TiOCl, nanosheet / DFT-r2SCAN / work function Φ 5.14 eV
tetragonal Rb2PbCdCl6 in P4/mmm, no. 123 / PET-MAD-S 1.6 (machine-learned potential) / mean atomic volume 32.4 A^3/atom
InSc2N3 in Cmc21, on the lattice of InGa2N3 / DFT-PBEsol / average distance from each atom to its closest neighbor 1.998 angstrom / avg. NN distance at the Sc site (4 neighbors) 1.992 angstrom
tetragonal KScSn2O6 in P4/mmm, no. 123 / DFT-PBE / electron effective mass 0.21 m_e
rhombohedral LaGaO3 in R-3c, no. 167, (0001) in-plane biaxial strain of +1.2% / PET-OMAD-S+D3(BJ) (machine-learned potential) / lowest zone-center optical phonon frequency (negative if imaginary) 67.19 1/cm
Pt2In3Al in Cmmm / PET-OMat-S (machine-learned potential) / formation energy from the elements -0.56 eV/atom
CdSbSnI in Pmmn / PBE+D3(BJ) / mean atomic volume 30.0 A^3/atom
Bi3SbTe6, nanosheet / DFT-PBEsol / IP 5.27 eV
Ti2SiCN2 in P3m1 / DFT-PBE / mean atomic volume 9.3 A^3/atom
anatase HfO2 in I4_1/amd, no. 141, (001) in-plane biaxial strain of -1% / HSE06@PBE / calculated minimum direct band gap 6.695 eV [observed: unstrained HfO2 (monoclinic, P21/c): smallest direct gap = 5.61 eV (powder, 300 K, diffuse reflectance)]
Pd2TeSe3 in P21, +1.6% biaxial strain in the (010) plane / MACE-MPA-0 (machine-learned potential) / strain energy E_s 2.593 meV per atom / average in-plane stress (tensile positive) 1.182 GPa
LaYAl2O6 in R32, -2% uniaxial strain along [0001] / MACE-MPA-0 (machine-learned potential) / mean atomic volume 10.7 A^3/atom
trigonal Mg2PBr in P3m1, no. 156, (0001) plane strained biaxially by -3.6%, remaining dimensions unchanged / HSE06@PBE / calculated energy gap 2.48 eV
monoclinic ordered W0.875Mo0.125 in C2/m, no. 12 / EAM (force field) / mean atomic volume 15.9 A^3/atom
monoclinic Ba2BiTaO6 in C2/m, no. 12 / TPSS (remark: doubtful) / m_h* (harmonic average over directions) 0.420 m_e
tetragonal Ba2CuTeO6 in I4/m, no. 87, fixed Sr2CuTeO6 cell / SevenNet-0 (machine-learned potential) / C44 56.51 GPa / polycrystalline Poisson's ratio ν (Hill average) 0.340 / longitudinal wave velocity of the polycrystalline aggregate 5.384 km s⁻¹ / shear sound speed (polycrystalline) 2.649 km s⁻¹ / Debye temperature (elastic) 376.1 K
orthorhombic Mg2CdZn3O6 in Pmmm, no. 47, (001) in-plane biaxial strain of +1.6% / DFT-r2SCAN / strain energy E_s 5.317 meV per atom / average in-plane stress (tensile positive) 5.166 GPa
Hf3Ta2Se8Te2 in P3m1 / r2SCAN+D3(BJ) / mean density of states in a window of roughly ±0.4 eV centred on E_F 0.344 states/eV per atom
ZrSi2O6 in C222, at 1.5 GPa / r2SCAN+SOC / calculated energy gap 5.62 eV
orthorhombic ordered SrZr0.5Hf0.5O3 in Pmm2, no. 25 / MACE-MPA-0 (machine-learned potential) / Hill-averaged shear modulus G_H 59.92 GPa / E_VRH 157.6 GPa / polycrystalline Poisson's ratio ν (Hill average) 0.315 / longitudinal wave velocity of the polycrystalline aggregate 5.995 km s⁻¹ / shear sound speed (polycrystalline) 3.117 km s⁻¹ / Debye temperature (elastic) 425.3 K
ScZnInO4 in R3m / mBJ / m_h* (harmonic average over directions) 2.090 m_e
tetragonal ordered Hf0.5Zr0.5O2 in P-4m2, no. 115, -1% [001] uniaxial strain / DFT-PBEsol / total (electronic + ionic) dielectric constant 50.0 [observed: Hf0.5Zr0.5O2 (orthorhombic Pca2_1 (ferroelectric), Pca21): static permittivity = 32 (film, 10 nm, 300 K, capacitance-electric field measurement)]
monoclinic RuCu3 in C2/m, no. 12 / DFT-PBE / calculated energy gap 0.00 eV
monoclinic ordered W0.5Mo0.5Se1.75Te0.25 in Pm, no. 6, (001) in-plane biaxial strain of -1% / PBE+D3(BJ) / unit cell dimension a 5.664 angstrom / b lattice parameter 3.274 angstrom / c lattice constant 12.97 angstrom / mass per unit volume 8.557 g/cc / average distance from each atom to its closest neighbor 2.542 angstrom / min. Mo–1NN distance 2.522 angstrom